{"formula": "Sc2HfRh4Zn", "sg": "R-3m", "xc": "DFT (r2SCAN)", "ε2 at 0.5 eV excluding the intraband (Drude) term": 85, "ε2 at 0.75 eV excluding the intraband (Drude) term": 54, "ε2 at 1 eV excluding the intraband (Drude) term": 43, "ε2 at 1.25 eV excluding the intraband (Drude) term": 32, "ε2 at 1.5 eV excluding the intraband (Drude) term": 21, "ε2 at 2 eV excluding the intraband (Drude) term": 12}
{"formula": "LaIr3Ga2", "sg": "P6/mmm", "observed": "Debye temperature = 331 K (hexagonal CeCo3B2-type, ceramic, calorimetric, relaxation heat capacity)", "xc": "DFT (r2SCAN)", "remark": "metallic, and in good metals electrons carry most of the heat", "B/G": 2.01, "compressional wave velocity [km s⁻¹]": 4.77, "shear sound velocity [km s⁻¹]": 2.61, "average acoustic velocity [km s⁻¹]": 2.91, "characteristic Debye temperature Θ [K]": 332, "lower limit of lattice thermal conductivity [W m-1 K-1]": 0.82}
{"formula": "SrCuAl3", "sg": "I4mm", "xc": "DFT (r2SCAN)", "ε2 at 0.5 eV excluding the intraband (Drude) term": 27, "ε2 at 0.75 eV excluding the intraband (Drude) term": 29, "ε2 at 1 eV excluding the intraband (Drude) term": 22, "ε2 at 1.25 eV excluding the intraband (Drude) term": 24, "ε2 at 1.5 eV excluding the intraband (Drude) term": 17, "ε2 at 2 eV excluding the intraband (Drude) term": 21}
{"formula": "Rb4LiF6", "sg": "Cc", "xc": "DFT (r2SCAN)", "ΔEf [eV per atom]": -2.62}